Q: What does r2SCAN+U+rVV10 give for NaTiBr4 [#10]?
A: The average Na Bader charge is 0.87 e, the average Ti Bader charge is 1.80 e and the average Br Bader charge is -0.67 e.

Task: estimate the r2SCAN+rVV10 result for Na2SO4·8H2O [#2].
Answer: volume 8.3 Å³ per atom
As measured, Na2SO4·8H2O (P-1) has a volume of 8.45 Å³/atom (293 K, diffraction).

Task: estimate the r2SCAN+rVV10 result for CsTlCu2Se2 [#63].
Answer: formation enthalpy -0.54 eV per atom

Task: estimate the r2SCAN+rVV10 result for C28H36O2S4Si2 [#2].
Answer: volume 9.8 Å³ per atom

Task: estimate the DFT (r2SCAN) result for K3TmSi2O7 [#193].
Answer: density of states effective mass for electrons 0.57 m₀, CB effective density of states at room temperature 1.1e+19 per cm³, energy separation to the next conduction band 0.55 eV, effective mass (holes) 2.1 m₀, m*_DOS,h 2.4 m₀ and valence band effective density of states N_v at room temperature 9.5e+19 per cm³

Task: estimate the hybrid DFT (HSE06) result for NaH2As3O9 [#2].
Answer: computed bandgap 5.05 eV

Q: What does r2SCAN+U+rVV10 shifted to the HSE06 gap give for RbCrCl3 [#2]?
A: The refractive index n (λ → ∞) is 1.71, the ion-clamped dielectric constant is 2.94, the 589 nm refractive index is 1.74, the double refraction at long wavelengths is 0.044, the birefringence at 589 nm is 0.048 and the V_d is 41.

Q: What does DFT (r2SCAN) give for V12Rh3Si [#47]?
A: The volume is 13.2 Å³ per atom.

Q: What does DFT (r2SCAN) give for V2CrZn [#123]?
A: The intensity reflection coefficient at 450 nm is 56 %, the intensity reflection coefficient at 550 nm is 59 %, the intensity reflection coefficient at 633 nm is 63 % and the intensity reflection coefficient at 650 nm is 63 %.

Q: What does r2SCAN+rVV10 give for ZrSnSe2 [#166]?
A: The Zr-4d N(E_F) per eV per Zr atom is 1.01, the Sn-5s N(E_F) per eV per Sn atom is 0.066, the Sn-5p N(E_F) per eV per Sn atom is 0.56 and the Se-4p N(E_F) per eV per Se atom is 0.11.

Q: What does DFT (r2SCAN) give for TiPt12Sn3 [#123]?
A: The shear modulus G is 71.1 GPa, the Young's modulus E is 193 GPa, the Poisson ratio (ν) is 0.36, the volumetric mass density is 17.8 g/cm³, the incompressibility K is 228 GPa and the universal anisotropy is 0.24.

Q: What does DFT (r2SCAN) give for the 99Ru Mössbauer spectrum of Zr2Ru [P4/mmm]?
A: The Ru isomer shift relative to Ru metal is -0.04 mm/s, the quadrupole coupling eQV_zz at the Ru site is -0.04 mm/s, the V_zz at the Ru nucleus is -0.56 ×10²¹ V/m² and the Ru quadrupolar asymmetry parameter η_Q is 0.00.